DFT results

- N6 Sr1 (P2_1/m, #11): r2SCAN volume 14.3 Å³ per atom
- Co3 Mg2 Zn1 (P6_3/mmc, #194): r2SCAN volume 13.8 Å³ per atom
- Cd1 In1 K1 P2 (I-4m2, #119): r2SCAN volume 26.6 Å³ per atom
- Bi1 K1 P2 Se6 (P2_1, #4): PBE+D3 volume 26.2 Å³ per atom [measured: volume = 27.13 Å³/atom (diffraction)]
- K1 O3 Se1 Tl1 (P-3, #147): r2SCAN volume 20.0 Å³ per atom
- Al1 Br2 Na1 S1 (Ima2, #46): r2SCAN volume 28.0 Å³ per atom
- Cr1 Fe1 Rb2 S4 (Fddd, #70): r2SCAN volume 27.3 Å³ per atom
- La2Mg2Ir3Si3 (P-4m2): PBE volume 20.5 Å³ per atom
- Be4 Cr1 Mn1 (F-43m, #216): r2SCAN volume 9.2 Å³ per atom
- KMnBr3 (Pnma): r²SCAN+U+rVV10 volume 28.6 Å³ per atom
- C1 N1 U1 W1 (Pnma, #62), NSP calculation: r2SCAN volume 12.2 Å³ per atom
- t-Na3SbS4: PBE volume 24.1 Å³ per atom [measured: volume = 23.39 Å³/atom (diffraction)]
- P1 Pu2 Te1 (R-3m, #166): PBE volume 27.1 Å³ per atom
- Na1 O3 Ru1 (Fd-3m, #227): r2SCAN volume 12.8 Å³ per atom
- Ba1 Cu2 Li2 P2 (P6_3/mmc, #194): HSE06 volume 17.5 Å³ per atom
- Hf1 Ru1 Si1 (Ima2, #46): r2SCAN volume 15.5 Å³ per atom
- Ca1 Cr1 F6 Rb2 (I4_1md, #109): r²SCAN+U volume 16.4 Å³ per atom
- Pb1 Te2 Tl2 (R-3m, #166): rev-vdW-DF2 volume 35.9 Å³ per atom
- Cu3 Ga4 La1 O12 (C2/m, #12): r2SCAN volume 12.2 Å³ per atom
- Lu4 O11 P2 (P1, #1): PBE volume 11.9 Å³ per atom
- Al2 Ca1 Cl8 (C2/c, #15): r²SCAN+rVV10 volume 26.9 Å³ per atom
- Al1 K1 O2 (Ima2, #46): HSE06 volume 14.6 Å³ per atom [measured: Al1 K1 O2 (Pbca): volume = 14.35 Å³/atom (300 K, diffraction)]
- Cu3Mo2Cl9 (Cm): r²SCAN+rVV10 volume 21.3 Å³ per atom
- Cr1 Li2 O8 Ti3 (P2_1/c, #14): r²SCAN+U volume 10.5 Å³ per atom
- Ba2 O9 Sr1 Y4 (R3c, #161): r2SCAN volume 16.7 Å³ per atom
- NiAs-type CoSb: r2SCAN volume 16.7 Å³ per atom [measured: volume = 17.03 Å³/atom (diffraction)]
- Li2SeO4·H2O (P2_1, #4): r²SCAN+rVV10 volume 10.8 Å³ per atom [measured: volume = 11.30 Å³/atom (293 K, diffraction)]
- Fe4 Na5 O9 (Imm2, #44): r²SCAN+U volume 13.9 Å³ per atom
- Cl1 Fe1 H5 N2 (P1, #1): r²SCAN+rVV10 volume 10.1 Å³ per atom
- F7 Li1 Mg1 V1 (C2, #5): PBE+U volume 11.7 Å³ per atom
- Na2CrMoS4 (R-3m): r2SCAN volume 18.7 Å³ per atom
- Fe1 Mn1 P2 (P2_1/m, #11): r2SCAN volume 11.8 Å³ per atom